## elpasolite Cs2NaBiF6
r²SCAN+rVV10 results
cell volume per atom: 18.7 Å³/atom
expt.: volume 19.40 Å³/atom (diffraction)

## hexagonal Pd-Be compound PdBe2 in P6_3/mmc
r2SCAN meta-GGA results
cell volume per atom: 10.0 Å³/atom

## monoclinic palladium bromide PdBr2 in C2/c
r²SCAN+rVV10 results
cell volume per atom: 26.8 Å³/atom
expt.: volume 27.39 Å³/atom (diffraction)

## NbI3 in P63/mcm
HSE06 hybrid DFT results
cell volume per atom: 46.0 Å³/atom

## rhombohedral RbTl(SO4)2 in R32
r2SCAN meta-GGA results
cell volume per atom: 15.0 Å³/atom

## Heusler ErPd2In
DFT (PBE) results
cell volume per atom: 19.3 Å³/atom
expt.: volume 18.63 Å³/atom (diffraction)

## orthorhombic gadolinium tin silicide Gd3Sn2Si in Cmcm
r2SCAN meta-GGA results
cell volume per atom: 26.3 Å³/atom

## rhombohedral Na7Sb6S13 in R-3
r²SCAN+rVV10 results
cell volume per atom: 22.4 Å³/atom

## triclinic NaAlSi2O6 in P1, spin-unpolarized
r2SCAN meta-GGA results
cell volume per atom: 14.4 Å³/atom
expt.: NaAlSi2O6 (C2/c): volume 10.06 Å³/atom (diffraction)

## trigonal manganese bromide MnBr3 in P-31m
r²SCAN+rVV10 results
cell volume per atom: 27.0 Å³/atom

## monoclinic NaMgPO4 in P2_1/c
r2SCAN meta-GGA results
cell volume per atom: 12.3 Å³/atom
expt.: NaMgPO4 (P212121): volume 10.93 Å³/atom (diffraction)

## La3Y4Th4 in I4/mmm
r2SCAN meta-GGA results
cell volume per atom: 33.7 Å³/atom

## triclinic lithium gold iodide LiAuI4 in P-1
r²SCAN+rVV10 results
cell volume per atom: 34.2 Å³/atom
expt.: LiAuI4 (P21/c): volume 33.09 Å³/atom (diffraction)

## cubic Zr-Ir compound Zr2Ir in Fd-3m
r2SCAN meta-GGA results
cell volume per atom: 20.3 Å³/atom

## Tl2SnTe2 in R-3m
r²SCAN+rVV10 results
cell volume per atom: 33.4 Å³/atom

## monoclinic vanadium chloride VCl4 in P2/c
r²SCAN+rVV10 results
cell volume per atom: 23.5 Å³/atom